Calculated properties

MACE-MPA-0 (machine-learned potential) predicts that MnNiS2 (P4/mmm) has a mean atomic volume of 14.8 Å³/atom.
SevenNet-l3i5 (machine-learned potential) gives Y6ScGaN8 (C2/m) a mean atomic volume of 13.8 Å³/atom.
PBE gives SrSnO3 (Pm-3m) (at 20 GPa) a mean atomic volume of 12.5 Å³/atom. Experimentally, SrSnO3 (Pnma) at ambient pressure has a volume of 13.13 Å³/atom (diffraction).
EAM (force field) predicts that Co3Au (Pm-3m, No. 221) has a mean atomic volume of 12.6 Å³/atom.
PBEsol predicts that TiVO4 (P21/c, No. 14) (-1% biaxial strain in the (001) plane) has a mean atomic volume of 9.9 Å³/atom.
PBEsol predicts that Fe2RuGa (Fm-3m) has a mean atomic volume of 12.4 Å³/atom.
rev-vdW-DF2 gives ordered W0.5Mo0.5S0.5Te1.5 (P3m1, No. 156) (-2% uniaxial strain along [11-20]) a mean atomic volume of 23.0 Å³/atom.
PET-MAD-S 1.6 (machine-learned potential) predicts that Mg2CdZnS4 (Cm) has a mean atomic volume of 22.5 Å³/atom.
PBEsol predicts that Zr3Si3N8 (R-3m, No. 166) (+1.5% uniaxial strain along [11-20]) has a mean atomic volume of 10.9 Å³/atom.
LDA gives hexagonal Ge2Sb2Te5 a mean atomic volume of 28.8 Å³/atom.
LDA predicts that ZnSiSb2 (P3m1, No. 156) (+3.6% uniaxial strain along [0001]) has a mean atomic volume of 27.6 Å³/atom.
PBEsol gives CuO (Fm-3m, No. 225) a mean atomic volume of 9.1 Å³/atom. When CuO (C2/c) is measured, the volume is 10.13 Å³/atom (diffraction).
SevenNet-0 (machine-learned potential) gives ordered Si0.5Ge0.5 (Imm2, No. 44) (-1% biaxial strain in the (001) plane) a mean atomic volume of 21.8 Å³/atom.
PBEsol predicts that NbZrN2 (P-6m2, No. 187) has a mean atomic volume of 11.3 Å³/atom.
PET-OMAD-S (machine-learned potential) predicts that Ga3Al3NSb5 (P3m1, No. 156) has a mean atomic volume of 25.8 Å³/atom.
PET-OMat-S (machine-learned potential) predicts that AgInAu2Sn (P3m1) (-2.4% biaxial strain in the (10-10) plane) has a mean atomic volume of 22.6 Å³/atom.
PBE gives A15 Mo3Ge a mean atomic volume of 15.2 Å³/atom.
optB88-vdW predicts that V6CoNi (Pm-3, No. 200) has a mean atomic volume of 12.6 Å³/atom.
SevenNet-0 (machine-learned potential) gives InGa2As3 (Imm2, No. 44) a mean atomic volume of 25.6 Å³/atom.
WC gives TiO2 (Fd-3m) a mean atomic volume of 24.1 Å³/atom. As measured, TiO2 (P42/mnm) has a volume of 10.40 Å³/atom (diffraction).
GFN1-xTB (tight binding) predicts that Ge2Si5 (Cm, No. 8) (at 3 GPa) has a mean atomic volume of 21.9 Å³/atom.
PBE gives ordered Al0.125In0.125Ga0.75Sb (F-43m, No. 216) (+1% biaxial strain in the (110) plane) a mean atomic volume of 31.3 Å³/atom.
LDA predicts that ordered In0.5Al0.5Sb (P-4m2, No. 115) (at 2 GPa) has a mean atomic volume of 29.5 Å³/atom.
PBE gives PbSnSeTe (P4/mmm, No. 123) (+2% uniaxial strain along [110]) a mean atomic volume of 32.8 Å³/atom.
rigid-ion Morse (force field) predicts that ordered ZnSn0.5Ge0.5O3 (R3, No. 146) (+0.75% biaxial strain in the (0001) plane) has a mean atomic volume of 10.6 Å³/atom.
rev-vdW-DF2 predicts that ordered W0.5Mo0.5Te2 (P-6m2, No. 187) (at 4 GPa) has a mean atomic volume of 23.7 Å³/atom.
TPSS gives Ti3NbSi4 (Pmmm, No. 47) a mean atomic volume of 14.6 Å³/atom.
PBE+D4 predicts that ordered AlSe0.5S0.5 (R3m, No. 160) (-1.2% biaxial strain in the (0001) plane) has a mean atomic volume of 22.3 Å³/atom.
r2SCAN predicts that MnTe (Fm-3m, No. 225) (remark: doubtful) has a mean atomic volume of 25.3 Å³/atom. Experiment gives MnTe (P63/mmc) a volume of 26.62 Å³/atom (diffraction).
r²SCAN+D3(BJ) predicts that CdI2-type TiTe2 has a mean atomic volume of 27.0 Å³/atom. When TiTe2 (P-3m1) is measured, the volume is 26.76 Å³/atom (diffraction).
MACE-MPA-0 (machine-learned potential) predicts that Pb2SbVO6 (Amm2) (+2% uniaxial strain along [010]) has a mean atomic volume of 13.7 Å³/atom.
r²SCAN+D3(BJ)+SOC predicts that ordered Hf0.5Zr0.5Se2 (P-4m2, No. 115) has a mean atomic volume of 23.6 Å³/atom.